compound & symmetry & case & functional & result & measured \\
\hline
triclinic HgSn$_2$Pb$_3$Te$_6$ & P$\bar{1}$, no. 2 & Sb replacing Te (next to 3 Pb and 3 Sn), 1 in every 18 substituted & BEEF-vdW & DOS near E$_F$ (about ±0.4 eV) 0.329 states/eV per atom & - \\
monoclinic Zr$_2$Sc$_2$O$_7$ & C2/m, no. 12 & (010) surface, t$_{film}$ = 13.3 Å & rigid-ion Morse (force field) & γ$_{surf}$ 1.3 J/m^2 & - \\
tetragonal NbNO & I4$_1$md, no. 109 & - & PBEsol & V/N 13 Å³/atom & NbNO (P21/c): volume 10.65 Å³/atom (diffraction) \\
orthorhombic NiYMg$_2$ & Cmcm, no. 63 & - & LDA & computed E$_{gap}$ 0.0 eV & - \\
tetragonal AgPd$_4$Ca$_5$ & P4/mmm, no. 123 & (110) surface, t$_{film}$ = 5.0 Å & r²SCAN+SOC & workfunction 2.8 eV & - \\
tetragonal Zn$_2$Ag$_5$Ca$_2$ & P4/mmm, no. 123 & neutral Zn-on-Ca antisite defect (12-fold site), 36 atoms per supercell, pure elements as reference & PET-OMAD-S (machine-learned potential) & ΔE$_f$ 0.6 eV & - \\
rhombohedral Sr$_3$BaO$_3$ & R3m, no. 160 & - & MACE-MPA-0 (machine-learned potential) & Voigt–Reuss–Hill shear modulus 12.41 GPa; aggregate Young's modulus Y (VRH) 32.37 GPa; ω$_{max}$(Γ) of the simulation cell 325.1 cm-1; ΔE$_{mix}$ vs. P$\bar{4}$3m Ba$_4$O$_3$ and P$\bar{4}$3m Sr$_4$O$_3$ 2.854 meV/atom; Poisson's ratio from the Hill-averaged bulk and shear moduli 0.304; polycrystalline longitudinal sound velocity 3.467 km s⁻¹ & - \\
tetragonal Cu$_4$Mo & I4/mmm, no. 139 & (110) surface, t$_{film}$ = 7.2 Å & r2SCAN & DOS near E$_F$ (about ±0.2 eV) 0.584 states/eV per atom & - \\
tetragonal NiRh$_2$MgC & P4/mmm, no. 123 & Co replacing Rh, 1 in every 12 substituted & HSE06 & substitutional energy 1.5 eV & - \\
L12 Ni$_3$Pt & Pm$\bar{3}$m, no. 221 & - & PBEsol & lattice parameter a 3.599 angstrom; density 13.22 g/cm³; average nearest-neighbor distance 2.545 angstrom; minimum atomic pair distance r$_{min}$ 2.545 angstrom & a = 3.646 Å (295 K) \\
BaCo6As4 & I4/mmm & - & SevenNet-0 (machine-learned potential) & bulk elastic modulus 104 GPa & - \\
trigonal Pt$_3$VSe$_5$Te$_3$ & P3m1, no. 156 & In replacing Pt (site 3 of 3), 1 in every 9 substituted & HSE12 & cell spin magnetic moment 4.133 μB; max. atomic spin moment m$_s$ 1.963 μB & - \\